Calculated properties

Compound & Symmetry & System & experimental value & Functional & Remark & Result \\
\hline
tetragonal Pd3NbMg2 & P4/mmm, tetragonal & - & - & BEEF-vdW & - & calculated Eg 0.00 eV \\
tetragonal MnBa2O2Cl2 & I4/mmm, tetragonal & - & - & rVV10 & not the ground state & formation enthalpy -2.47 eV atom⁻¹ \\
monoclinic Zn3CdS3Te & Cm, monoclinic & +1.5% uniaxial strain along [100] & - & DFT (PBEsol) & - & calculated minimum direct band gap 0.181 eV \\
RuCu2 & P-3m1 & - & - & HISS & - & mean density of states in a window of roughly ±0.2 eV centred on EF 0.439 states/eV per atom; mean carrier speed at the Fermi energy 7.008 10⁵ m/s \\
cubic perovskite cesium calcium tribromide & Pm-3m, cubic & -0.5% uniaxial strain along [001] & - & PBE0 & - & calculated Eg 6.41 eV \\
tetragonal PbTe2 & I4/mcm, tetragonal & +2.25% shear strain between [110] and [001] & - & DFT-LDA & - & lowest optical-branch frequency at the BZ center (negative for an imaginary mode) -27.50 cm-1 \\
chalcopyrite magnesium silicon diphosphide & - & +2% uniaxial strain along [110] & unstrained MgSiP2 (chalcopyrite, I-42d): band gap 2.34 eV (UV-vis-NIR transmittance) & TASK & - & calculated Eg 2.05 eV \\
BaMnSnSb & Cmcm & - & - & DFT (PBEsol) & - & volume per atom 27.4 Å³ per atom \\
tetragonal RhNb & P4/mmm, tetragonal & +1.6% biaxial strain in the (100) plane, other dimensions held & - & BEEF-vdW & - & lowest optical-branch frequency at the BZ center (negative for an imaginary mode) 137.3 cm-1 \\
tetragonal sodium orthophosphate (Na3PO4) & I-42m, tetragonal & - & Na3PO4 (P-421c): formation enthalpy -1917.4 kJ/mol (298 K) & SCAN+rVV10 & - & formation enthalpy -2.43 eV atom⁻¹ \\
rhombohedral Al6GaAs7 & R3m, rhombohedral & - & - & DFT (PBEsol) & doubtful & mean electronic dielectric constant ε∞ 10.05; lattice thermal conductivity (κxx + κyy + κzz)/3 at 300 K 40.25 W/(m·K); phonon thermal conductivity κph in the plane normal to c at 300 K 44.71 W/(m·K); κph ∥ c at 300 K 31.34 W/(m·K); orientation-averaged phonon thermal conductivity at 300 K for isotopically pure material 40.44 W/(m·K); zero-frequency electronic refractive index (directional average) 3.171 \\
tetragonal PtMo2Ti3 & P4/mmm, tetragonal & - & - & EAM (force field) & - & lowest optical-branch frequency at the BZ center (negative for an imaginary mode) 93.27 cm-1 \\
hexagonal gallium monophosphide & - & -0.75% biaxial strain in the (10-10) plane & unstrained GaP (F-43m): electronic permittivity 9.04 (300 K), refractive index 2.964 (at 10000 nm) & DFT (r2SCAN) & - & lowest optical-branch frequency at the BZ center (negative for an imaginary mode) 79.88 cm-1; mean electronic dielectric constant ε∞ 9.148; zero-frequency electronic refractive index (directional average) 3.025 \\
tetragonal Ga3AgAs2Te2 & P-4m2, tetragonal & - & - & DFT (PBEsol) & - & formation enthalpy -0.24 eV atom⁻¹ \\
tetragonal InZn2Hf3 & P4/mmm, tetragonal & +1% uniaxial strain along [001] & - & OFR2 & - & volume per atom 18.5 Å³ per atom \\
orthorhombic TaLu3O7 & C2221, orthorhombic & on the lattice of La3TaO7 & - & DFT (r2SCAN) & - & lowest optical-branch frequency at the BZ center (negative for an imaginary mode) -84.61 cm-1 \\